r2SCAN gives Mo3 N7 W4 (No. 187) (+2.4% biaxial strain in the (11-20) plane, other dimensions held) a calculated bandgap energy of 0.00 eV.
PET-OMat-S (machine-learned potential) predicts that Co6 Nb1 W1 (No. 187) has a ΔE$_f$ of -0.14 eV atom⁻¹.
PBEsol gives ordered In$_{0.5}$GaAl$_{0.5}$O$_3$ (No. 8) a ⟨d$_{NN}$⟩ (In site, 6-fold coordination) of 2.183 angstrom.
r2SCAN predicts that gray tin (Sn) has a mean atomic volume of 35.4 A^3/atom. Experimentally, it has a volume of 34.19 Å³/atom (diffraction).
PET-OMat-S (machine-learned potential) predicts that ordered MgS$_{0.6}$Se$_{0.2}$Te$_{0.2}$ (No. 160) has a mean atomic volume of 25.9 A^3/atom.
LDA gives Co5 Ru3 (No. 25) (+3% biaxial strain in the (010) plane) a calculated bandgap energy of 0.00 eV.
MACE-MPA-0 (machine-learned potential) predicts that Nb1 S5 Ta1 (No. 107) has a minimum optical phonon frequency ω$_{min}$ at the Γ point (imaginary modes negative) of -91.14 cm^-1.
AM05 predicts that Cu1 Ni1 Zn2 (No. 47) has a mean atomic volume of 11.9 A^3/atom.
optB88-vdW predicts that ordered RbCl$_{0.6}$Br$_{0.4}$ (No. 71) (+0.5% biaxial strain in the (001) plane) has a calculated E$_g$ (direct) of 4.410 eV.
GFN1-xTB (tight binding) gives SiC (Amm2) a mean atomic volume of 11.4 A^3/atom. In the lab, SiC (27-layer polytype, R3m) shows a volume of 10.34 Å³/atom (diffraction).
HSE06 predicts that rock-salt AgBr (Fm-3m) has a calculated bandgap energy of 2.02 eV. Experimentally, AgBr (Fm-3m) has a band gap of 2.68 eV (NaCl structure, indirect, at low temperature).
WC gives ordered MgS$_{0.5}$Se$_{0.5}$ (No. 156) a calculated E$_g$ (direct) of 2.607 eV.